Computed values

PBEsol gives trigonal SrFeIrSe₆ (space group P312) a bulk modulus K of 53 GPa. PBEsol predicts that Cs4BaSr3Bi4 (space group I-42m) (-1.6% biaxial strain in the (001) plane) (remark: without LO-TO splitting) has an ω_max(Γ) of 135 cm⁻¹. DD-RSH-CAM gives tetragonal Cs₂MgH₄ (space group I4/mmm) (uniaxial strain ε = +0.8% along [100]) a theoretical minimum direct band gap of 5.428 eV. DSH gives orthorhombic InAl₂B₂N₅ (space group Imm2) ([001] axis strained by +3%, remaining dimensions unchanged) a theoretical energy gap of 3.90 eV. AM05 predicts that orthorhombic Ag₂TeS (space group Cmc2₁) has an atomic volume of 23.7 Å³/atom. PET-OMAD-S (machine-learned potential) predicts that tetragonal WRh₂Al (space group P4/mmm) (remark: without LO-TO splitting) has an ω_max(Γ) of 336 cm⁻¹. r²SCAN gives Cd2Hg3STe4 (space group Cm) (-0.8% uniaxial strain along [010]) a maximum first-shell bond length around cadmium of 2.860 Å and a mean transverse strain ε_trans of 0.273 %. LDA predicts that rhombohedral Mg₂Ga₃AlO₈ (space group R3m) (remark: doubtful: it includes the strain energy of another functional's geometry) has an enthalpy of formation of -2.54 eV per atom. r²SCAN gives tetragonal W₂IrPt (space group P4/mmm) (remark: without LO-TO splitting) an ω_max(Γ) of 186 cm⁻¹. HSE06 predicts that tetragonal CsInSe₂ (space group I4̄m2) has a lowest Γ-point phonon frequency excluding acoustic modes (imaginary reported as negative) of 51.14 cm⁻¹. r²SCAN+SOC predicts that RhCuTe4 (space group P2/m) (at 4 GPa) has an average DOS within approximately ±0.2 eV of the Fermi level of 0.391 states/eV per atom. TPSSh gives half-Heusler NaZnSb (space group F-43m) a theoretical minimum direct band gap of 0.683 eV. HSE06 predicts that cubic LiMgPtSb (space group F4̄3m) has a theoretical energy gap of 0.00 eV. PET-OMAD-S (machine-learned potential) gives triclinic Mg₂BeHgZn₂TeS₅ (space group P1) a G_Hill of 25.19 GPa, a Young's modulus (Voigt–Reuss–Hill average) of 66.59 GPa, a highest phonon frequency at q = 0 for the cell used in the calculation of 510.4 cm⁻¹, a mixing energy relative to Mg₂BeHgZn₂Te₆ and Mg₂BeHgZn₂S₆ in the C2 structure of 9.679 meV per atom, a Poisson's ratio (Voigt–Reuss–Hill average) of 0.322 and a v_L (polycrystal) of 4.692 km/s. optB86b-vdW predicts that Ni3In2Ge (space group P6/mmm) (-2.4% biaxial strain in the (11-20) plane) has an average DOS within approximately ±0.2 eV of the Fermi level of 0.544 states/eV per atom. HISS predicts that cubic Ga₄AsBi₃ (space group P4̄3m) has a bulk modulus K of 53 GPa. PET-MAD-S 1.6 (machine-learned potential) predicts that tetragonal YMo₅ (space group P4/mmm) has an enthalpy of formation of 0.17 eV per atom. MACE-MPA-0 (machine-learned potential) gives orthorhombic Ta₂HfAl₉ (space group Fmmm) an enthalpy of formation of -0.35 eV per atom. HSE06+D3 gives triclinic AlBr₂I (space group P1̄) (at a pressure of 2 GPa) a lowest Γ-point phonon frequency excluding acoustic modes (imaginary reported as negative) of 36.88 cm⁻¹. PET-MAD-S 1.6 (machine-learned potential) predicts that tetragonal Fr₂CaCl₄ (space group I4/mmm) (remark: without LO-TO splitting) has an ω_max(Γ) of 262 cm⁻¹. LDA gives trigonal Cs₃LiMoWO₈ (space group P3m1) a theoretical energy gap of 4.34 eV. HSE06 predicts that orthorhombic Cd₄HgS₄Te (space group Imm2) (+1% (001) biaxial strain) has a length of lattice vector a of 4.318 Å, a b lattice parameter of 4.318 Å, a cell parameter along the c axis of 29.50 Å, a crystal density of 5.471 g/cc, an average nearest-neighbor distance ⟨d_NN⟩ of 2.594 Å and a distance from sulfur to the closest atom in its first coordination shell of 2.566 Å. LDA predicts that rhombohedral Ge₂STe (space group R3m) (at a pressure of 2 GPa) has a lowest Γ-point phonon frequency excluding acoustic modes (imaginary reported as negative) of -40.10 cm⁻¹. MS1 predicts that orthorhombic CaMgAgAuZn (space group C222₁) has an average DOS within approximately ±0.2 eV of the Fermi level of 0.444 states/eV per atom. WC predicts that tetragonal cadmium tin nitride (CdSnN₂) (space group I4̄2d) has an atomic volume of 15.8 Å³/atom. PBEsol predicts that orthorhombic ZrSi₂C₃ (space group Imm2) has an atomic volume of 12.0 Å³/atom. r²SCAN gives delafossite CuAlO2 (space group R-3m) (-2% biaxial strain in the (11-20) plane) a cell parameter along the c axis of 16.63 Å, a crystal density of 5.287 g/cc, an average nearest-neighbor distance ⟨d_NN⟩ of 1.839 Å, a distance from copper to the closest atom in its first coordination shell of 1.830 Å, a maximum first-shell bond length around copper of 1.830 Å and an ε_⊥ (normal to the (112̄0) plane) of 1.176 %. In experiments on unstrained CuAlO2 (delafossite, R-3m), a = 2.857, c = 16.939 Å and the density is 5.06 g/cm³. optPBE-vdW gives tetragonal LaC (space group I4/mmm) an average DOS within approximately ±0.4 eV of the Fermi level of 0.720 states/eV per atom. PET-OMat-S (machine-learned potential) predicts that rhombohedral MgHg₃ZnTe₅ (space group R3m) has a G_Hill of 14.61 GPa, a Young's modulus (Voigt–Reuss–Hill average) of 38.31 GPa, a single-crystal elastic constant C11 of 56.49 GPa, a single-crystal elastic constant C12 of 23.00 GPa, a single-crystal elastic constant C13 of 20.99 GPa and a single-crystal elastic constant C33 of 61.71 GPa. PET-OMat-S (machine-learned potential) predicts that rhombohedral GaAl₄P₄Sb (space group R3m) has a single-crystal elastic constant C44 of 37.02 GPa, a Poisson's ratio (Voigt–Reuss–Hill average) of 0.261, an estimated Vickers hardness (empirical correlation) of 6.047 GPa, a v_L (polycrystal) of 6.293 km/s, an isotropic aggregate V_S of 3.578 km/s and a Debye temperature from elastic constants of 419.6 K. r²SCAN+rVV10 gives rhombohedral SrNiF₆ (space group R3̄m) an atomic volume of 11.8 Å³/atom. In the lab, it shows a volume of 12.02 Å³/atom (diffraction). SOGGA predicts that tetragonal lithium boronitride (Li₃BN₂) (space group P4₂/mnm) has an atomic volume of 9.1 Å³/atom. In experiments on it, the volume is 9.45 Å³/atom (diffraction).